How well do first-principles methods describe LaPtSi3 (I4mm)?

Lattice constant a: calculated: r2SCAN meta-GGA 4.362 Å | experiment: 4.347 Å (tetragonal BaNiSn3-type, powder XRD)
Electron-phonon coupling: calculated: linear response in r2SCAN 0.4 | experiment: 0.47 (polycrystal, by McMillan's formula, from Tc and Debye temperature)
Debye temperature: calculated: r2SCAN meta-GGA 367 K | experiment: 344 K (tetragonal BaNiSn3-type, powder, calorimetric, specific heat)